Simulation summary

HgZn2Se3 [Immm] by GGA-PBEsol → volume 19.9 Å³ per atom
trigonal Co2Cu [P-3m1] by GGA-PBE → volume 11.3 Å³ per atom
monoclinic lead sesquioxide [P2_1/c] by GGA-PBE → volume 16.2 Å³ per atom [measured: volume = 15.28 Å³/atom (diffraction)]
NaZn2Ge2 [I4/mmm], at 0.5 GPa by MACE-MPA-0 (machine-learned potential) → volume 19.7 Å³ per atom
cubic PtPdSi [F-43m], -1.5% [001] uniaxial strain by LDA → volume 14.8 Å³ per atom
K6BiSbO8 [P2] by MACE-MPA-0 (machine-learned potential) → volume 17.8 Å³ per atom
cubic K2ZnZrO4 [F-43m] by GGA-PBEsol → volume 22.0 Å³ per atom
trigonal YScInN3 [P3m1] by LDA → volume 12.4 Å³ per atom
tetragonal cesium silver antimony iodide [P4/mmm] by r²SCAN → volume 44.1 Å³ per atom
monoclinic ordered NiPtGe0.5Si1.5 [Pm] by GGA-PBE → volume 14.3 Å³ per atom
Ba2LaSbS6 [Fm-3m] by PET-OMAD-S (machine-learned potential) → volume 27.2 Å³ per atom
tetragonal ordered Al0.5Ga0.5N [P4/mmm], +0.5% [110] uniaxial strain by r²SCAN → volume 8.9 Å³ per atom
rhombohedral ordered Sn0.25Si0.75 [R3m] by GFN1-xTB (tight binding) → volume 24.1 Å³ per atom
Zn3SSeTe [P3m1], -1.5% biaxial strain in the (0001) plane by MACE-MPA-0 (machine-learned potential) → volume 24.0 Å³ per atom
trigonal CdZn2Te3 [P3m1] by PBE+D3 → volume 30.8 Å³ per atom
Ba2ZrPbO6 [P4/mmm] by AM05 → volume 15.2 Å³ per atom
In5PAs4 [I-4m2] by MACE-MPA-0 (machine-learned potential) → volume 29.1 Å³ per atom
monoclinic WTa5N6 [C2/m] by GGA-PBE → volume 10.8 Å³ per atom
LiRh [P-6m2] by r²SCAN → volume 13.1 Å³ per atom
rhombohedral TiTaC2 [R3m], -2% equibiaxial strain in (0001) by GGA-PBE → volume 13.4 Å³ per atom
4H-silicon carbide, +2% [11-20] uniaxial strain by LAK → volume 10.6 Å³ per atom [measured: unstrained SiC (R3m): volume = 10.35 Å³/atom (diffraction)]
monoclinic ordered Zr0.25Ti0.75Si0.5Ge0.5 [Pm] by PET-OMAD-S (machine-learned potential) → volume 15.8 Å³ per atom
hexagonal GeSb4Te7 [P-3m1] by rev-vdW-DF2 → volume 31.6 Å³ per atom
tetragonal CsAg2In2As3 [P-4m2], +1.5% equibiaxial strain in (001) by SevenNet-0 (machine-learned potential) → volume 28.5 Å³ per atom